{"compound": "NaLiMg2F6", "space_group": "Amm2, orthorhombic", "method": "DFT (LDA)", "theoretical minimum direct energy gap [eV]": 6.904}
{"compound": "C", "space_group": "Fd-3m", "method": "WC", "theoretical minimum direct energy gap [eV]": 5.602, "lab value": "smallest direct gap = 7.3 eV (ultraviolet reflectance with Kramers-Kronig analysis)"}
{"compound": "ScBi2AlO6", "space_group": "R-3, rhombohedral", "method": "hybrid DFT (HSE06)", "theoretical minimum direct energy gap [eV]": 3.904}
{"compound": "B3PAs2", "space_group": "Imm2, orthorhombic", "method": "DFT (r2SCAN)", "theoretical minimum direct energy gap [eV]": 2.054}